DFT results

CsRb2AuC4N4 [Cc] by r2SCAN+D3(BJ)-ATM → ⟨ε∞⟩ 2.532, direction-averaged n(0) 1.591
Ca5Au2O8 [I4/mmm] by r2SCAN+rVV10 → atomic volume 12.9 A^3/atom
InSn [P4/mmm] by SevenNet-0 (machine-learned potential) → frequency of the lowest Γ-point optical mode (negative values denote imaginary frequencies) 20.11 cm-1
chalcopyrite copper gallium disulfide [I-42d], biaxially strained by +1.5% in the (001) plane by MS-PBEl → atomic volume 19.2 A^3/atom; vs observed: unstrained CuGaS2 (I-42d): volume 18.75 Å³/atom (diffraction)
Mo7Au [P4/mmm] by LDA → calculated Eg 0.00 eV
VHf2WC4 [Pmmm] by MACE-MPA-0 (machine-learned potential) (remark: without LO-TO splitting) → highest optical phonon frequency at Γ 722 cm-1
CuMg2AlTe4 [I-42m] by r²SCAN → formation energy per atom -0.72 eV/atom
Sn6STe5 [C2/m], on the lattice of Pb6STe5 by HSE06 → calculated Eg^dir 0.294 eV
gallium(III) arsenide (GaAs) [C2/m] by PBEsol → max. Γ phonon freq. (computed cell) 271.6 cm-1
ZnLi3 [I4/mmm] by WC → density of states within about 0.2 eV of the Fermi energy 0.391 states/eV per atom, mean Fermi speed 8.286 10⁵ m/s
CsRhSe2 [P-3m1] by HSE06 → calculated Eg 1.85 eV
In3GaN2As2 [Cm] by r²SCAN → mean bond length at the As site for 4-fold coordination 2.556 Å
Ag2HgGeS2Te2 [Fmm2] by PBEsol → formation energy per atom -0.12 eV/atom
SrPd7 [Fm-3m] by LDA → formation energy per atom -0.16 eV/atom
Ba2Sc2O5 [C2/m] by PBEsol → atomic volume 16.1 A^3/atom
BaSnF4 [Amm2] by PBEsol → speed of sound (shear waves, polycrystal) 1.892 km s⁻¹, Debye temperature from elastic constants 238.0 K